PBEsol run on trigonal RbScCdBr6 in P312 (remark: doubtful) finished: hole mass (harmonic mean over directions) = 3.080 m_e
DD-r²SCANH run on rhombohedral ordered Rb2Se0.5Te0.5 in R-3m finished: computed smallest direct gap = 3.668 eV
PBEsol run on triclinic Co3V2O8 in P-1 finished: bulk modulus = 82 GPa [expt.: Co3V2O8 (Cmce): bulk modulus = 122 GPa (powder, high-pressure X-ray diffraction to 9.3 GPa)]
PBEsol run on tetragonal MnRuAl in P4/nmm finished: density = 8.259 g/cm³, mean distance to the nearest neighbour = 2.479 Å, lattice constant a = 2.818 Å, lattice constant c = 9.269 Å, mean distance from the Ru site to its 8 nearest neighbours = 2.601 Å
r2SCAN run on tetragonal LaRh2Si2N in I4/mmm, +4.5% (100) biaxial strain, out-of-plane dimension fixed finished: mean distance to the nearest neighbour = 2.183 Å, shortest distance from La to its first shell of neighbours = 2.912 Å, longest distance from La to its first shell of neighbours = 2.912 Å
v2-sregTM run on La3SbBiAs in C2/c finished: density of states within about 0.4 eV of the Fermi level = 0.171 states/eV per atom
MS2 run on rhombohedral PtN2O2 in R-3m finished: computed band gap = 2.01 eV
PBEsol run on tetragonal LaMoNAs in P4/nmm finished: formation energy = -0.72 eV per atom
HSE06 run on cubic Ba2CrSbO6 in Fm-3m, +1.5% (111) biaxial strain, out-of-plane dimension fixed finished: lowest optical phonon at the zone centre (negative if imaginary) = 121.2 cm⁻¹
PET-OMat-S (machine-learned potential) run on InAl3AsSb3 in Cm, at 1 GPa finished: volume = 29.2 Å³ per atom
evGW0@r²SCAN run on 1:2 ordered perovskite Ba3MgTa2O9 finished: computed smallest direct gap = 5.603 eV
GW (G0W0@r²SCAN) run on MoSSe in Cm finished: computed band gap = 1.32 eV [expt.: MoSSe (Janus 1H monolayer, P3m1): optical gap = 1.75 eV (monolayer, 77 K, photoluminescence)]
HSE06 run on La2ScGa2 in Immm finished: lowest optical phonon at the zone centre (negative if imaginary) = 54.64 cm⁻¹
SevenNet-0+D3(BJ) (machine-learned potential) run on tetragonal CsNa2SbO4 in I-42m finished: lowest optical phonon at the zone centre (negative if imaginary) = 85.16 cm⁻¹
HSE06 run on 3R-MoTe2, at p = 6 GPa finished: computed smallest direct gap = 1.651 eV [expt.: MoTe2 (P63/mmc) at ambient pressure: smallest direct gap = 1.06 eV (spectroscopic ellipsometry)]
MS-B86bl run on monoclinic InBiS2 in P2/c finished: formation energy = -0.32 eV per atom